FeNi, film, in (001) orientation,, around 9 Å thick, {110} surface in the parent cubic setting, substitutional Cu on the outermost Fe sites | r2SCAN | net magnetic moment μ: 1.44 μB per atom
ordered GaTe₀.₅S₀.₅ (P6̄m2, no. 187), biaxially strained by +1.5% in the ordered crystal's own (0001) plane | PBE+D3(BJ) | unit cell dimension a: 3.907 Å | length of lattice vector c: 15.84 Å
cobalt(II) chloride (CoCl₂) (P3̄m1, no. 164), 2D sheet, 2L | HSEsol | net magnetic moment μ: 1.00 μB per atom
Ni2PAs (P-6m2), (11-20) surface, 3.5 Å film | PET-OMat-S (machine-learned potential) | surface energy per unit area: 0.60 J/m²
vanadium aluminum carbide MAX phase (P6₃/mmc, no. 194), gallium incorporated on the aluminum sublattice, 1 out of 8 | optB88-vdW (remark: doubtful: it includes the strain energy of another functional's geometry) | substitutional energy: 0.07 eV
MoWS₂Te₂ (P3m1, no. 156), phosphorus incorporated on the tellurium sublattice (next to 3 W), 1 out of 8 | r2SCAN+rVV10 (remark: doubtful: the k-mesh, or the interpolation on it, may be too coarse) | computed largest eigenvalue gap in the neighborhood of the Fermi level: 0.275 eV
Sc3Ga2AlN6 (Cm) | PBEsol | avg. distance from Ga to its 4 NNs: 1.971 Å
W₂TaN₃ (Pm, no. 6) | r2SCAN | electronic DOS in a window of about ±0.4 eV centered on the Fermi energy: 0.452 states/eV per atom
GaIn₅Sb₅As (Cm, no. 8) | PBEsol+D3(BJ) (remark: doubtful: it includes the strain energy of another functional's geometry) | excess enthalpy over a mechanical mixture of Cm In₅GaAs₆ and Cm In₅GaSb₆: 18.20 meV per atom
PdPtGeSi (Pmn2₁, no. 31), (100) face, 7.2 Å thick film | PBE | work function: 4.67 eV
Ta2Ga3 (P4/m) | PBE | volume per atom: 16.6 Å³/atom
TiTaAl4 (Amm2), (010) surface, 7.7 Å film | r2SCAN | work function: 4.39 eV
CoLiF₄ (P2₁/c, no. 14) | r2SCAN+rVV10 (remark: not the ground state) | net magnetic moment μ: 0.67 μB per atom
BaSrF2ClI (Pm), Te substituting for Cl (9-fold site), 25% Te | PBEsol | net magnetic moment of the simulation cell (spin only): 1 μ_B | highest spin moment of any atom: 0.520 μ_B
Au₂SrO₄ (I4₁/a, no. 88) | PBEsol | unit cell dimension a: 6.177 Å | length of lattice vector c: 10.15 Å | ρ: 9.357 g/cm³ | average distance from each atom to its closest neighbor: 2.085 Å | avg. distance from Sr to its 8 NNs: 2.605 Å; vs lab value: a = 6.182, c = 10.17 Å (diffraction)
hexagonal cadmium telluride, (112̄0) face, 11.7 Å thick film | PET-OMat-S+D3(BJ) (machine-learned potential) | surface energy per unit area: 0.33 J/m²